DFT results

| Crystal | Symmetry | System | expt. | Method | Remark | Result |
|---|---|---|---|---|---|---|
| Ba2Y2Pd3Au | Pmm2, no. 25 | - | - | r²SCAN | - | net spin moment 0.00 μ_B/atom |
| HfV2 | I41/amd | compare: elements | HfV2 (Fd-3m): volume 16.54 Å³/atom (diffraction) | LDA | - | LDA equilibrium volume 15.12 Å³/atom; E_f (LDA) 0.028 eV atom⁻¹; maximum local magnetic moment (LDA) 0.00 μ_B |
| Li2PbF6 | P-31m, no. 162 | - | - | r²SCAN+rVV10 | - | E_f -2.67 eV atom⁻¹ |
| Be center in 20-nm-thick Ga17In19N36 | - | - | - | VASP (HSE06 on PBE+U geometries) | - | defect energy level relative to the valence band maximum 0.7980 eV; e⁻ capture barrier 0.0139 eV; log₁₀ τ_SRH -9.81 s |
| TiN: the TiN(001) surface with 1 Al and 2 H added, structure 34027d | - | - | - | Our DFT code (PBEsol) | - | E − E_initial -4.38 eV |
| Sr2GaSbO6 | I4/m | - | - | rev-vdW-DF2 | - | net spin moment 0.00 μ_B/atom |
| BaRh3AlP2 | P4/nmm, no. 129 | - | - | r²SCAN | - | theoretical energy band gap 0.00 eV |
| HfTa | Pm-3m, no. 221 | - | - | PBE | - | E_f 0.20 eV atom⁻¹ |
| westerveldite (FeAs) | - | - | density 7.83 g/cm³ (298 K) | r²SCAN | - | theoretical density 7.75 g/cm^3; E_hull (compound itself excluded from the hull) 0 meV/atom; E_coh 3.87 eV atom⁻¹; total DOS at the Fermi energy 0.07 per eV per atom |
| PbFCl-type CaHBr | - | - | volume 19.62 Å³/atom (diffraction) | r²SCAN+rVV10 | - | volume per atom 19.3 Å³/atom |
| TaNi6Sn | P4/mmm, no. 123 | (112) surface | - | RPBE | - | ΔE_Cl (RPBE) -1.44 eV; *OH adsorption energy ΔE from RPBE -0.98 eV; RPBE adsorption energy difference ΔE_Cl − ΔE_OH -0.46 eV |
| SnS:Na ([Na] = 10^19.05 cm⁻³, growth temperature 350 °C, anion share 1) | - | - | - | VASP (PBEsol with hybrid band edges) | - | log₁₀ of the free-hole density nh in cm⁻³ 19.07; acceptor level measured from the valence-band edge 0.00140 eV; thermodynamic supersaturation -0.224 eV |
| PdP2 | Pa-3, no. 205 | - | PdP2 (C2/c): density 5.638 g/cm³ (x-ray) | r²SCAN | - | theoretical density 5.91 g/cm^3; E_coh 4.06 eV atom⁻¹ |
| 20-µm-thick 2H-AlGaN2 drift layer doped to 2.2 × 10¹⁶ cm⁻³ | - | - | - | Golden-rule ionisation rates on PBE orbitals with energies corrected to HSE06 | - | minimum hole energy for impact ionisation 5.57 eV |
| 10 µm of 3C-BN, doped to 1e16 cm⁻³ | - | - | - | VASP (mBJ) | an upper limit | log10 of the tunneling current at the breakdown voltage -20 A/cm² |
| CsPd2PbSn | I4mm, no. 107 | - | - | PBE | - | volume per atom 30.9 Å³/atom |